## Ge2SSe (Pm)
optB88-vdW results
theoretical energy gap: 1.02 eV
measured: Ge2SSe (alloy, Pnma): band gap 1.28 eV (optical absorption)

## Li3AlH6 (R-3), +3% uniaxial strain along [0001]
DFT (PBEsol) results
hole eff. mass (directional harmonic avg.): 0.959 mₑ
strain energy Es: 1.068 meV per atom
uniaxial stress σ (positive in tension): 1.582 GPa

## Ti3Ir3GeSi2 (P-62m)
RPBE results
theoretical energy gap: 0.00 eV

## ZrWO5 (I4mm)
DFT-LDA results
atomic volume: 19.2 Å^3/atom

## Ti2MoN3 (Immm), at 12 GPa
CHGNet 0.3.0 (machine-learned potential) results
atomic volume: 9.4 Å^3/atom

## Sr2TiNbO6 (P4/mmm), +3% uniaxial strain along [100]
DFT (PBEsol) results
length of lattice vector c: 7.877 Å
calculated density: 5.412 g cm⁻³
average nearest-neighbor distance: 2.125 Å
min. Ti–1NN distance: 1.960 Å
longest Ti bond length in the first coordination shell: 2.039 Å
average Poisson strain: -0.582 %

## fluorite-type Al2Cu
WC results
average DOS within approximately ±0.2 eV of the Fermi level: 0.281 states/eV per atom
average vF: 11.32 10⁵ m/s

## K4ZnP2 (C2221), under biaxial strain of +4.5% in the (001) plane
DFT (r2SCAN) results
remark: doubtful
hole eff. mass (directional harmonic avg.): 1.530 mₑ

## ZrSi2O6 (C2)
DFT (PBE) results
calculated density: 2.746 g cm⁻³
average nearest-neighbor distance: 1.669 Å
a-axis length: 9.981 Å
b: 5.003 Å
length of lattice vector c: 5.898 Å
lattice angle β of the conventional cell: 91.86 degrees

## SnGeSi2O8 (Cmm2)
HSE06@PBE results
theoretical energy gap: 4.35 eV

## GeHf3O8 (C2)
DFT (PBE) results
B0: 83 GPa

## GaSb (gallium antimonide) (Pa-3)
MACE-MPA-0 (machine-learned potential) results
remark: doubtful: it includes the strain energy of another functional's geometry
heat of formation: -0.07 eV/atom
measured: GaSb (F-43m): formation enthalpy -41.8 kJ/mol (298 K)

## Al4AsPSb2 (Pm)
DFT (PBE) results
remark: doubtful
mean clamped-ion dielectric constant: 10.80
directionally averaged long-wavelength refractive index: 3.286

## MnFeTi4O8 (F-43m), under biaxial strain of +1% in the (001) plane
DFT (PBEsol) results
calculated density: 4.738 g cm⁻³
average nearest-neighbor distance: 1.984 Å
min. Ti–1NN distance: 2.028 Å
longest Ti bond length in the first coordination shell: 2.045 Å
εzz (z normal to the (001) plane): -1.396 %

## Pt8GeSi3 (Pm), keeping the Ni8GeSi3 lattice
RPBE results
average DOS within approximately ±0.4 eV of the Fermi level: 0.273 states/eV per atom

## PdFe5 (P-6m2)
DFT (PBE) results
remark: doubtful
average DOS within approximately ±0.2 eV of the Fermi level: 1.379 states/eV per atom
spin polarization near EF: 14.40 %
largest atomic spin magnetic moment: 2.257 μ_B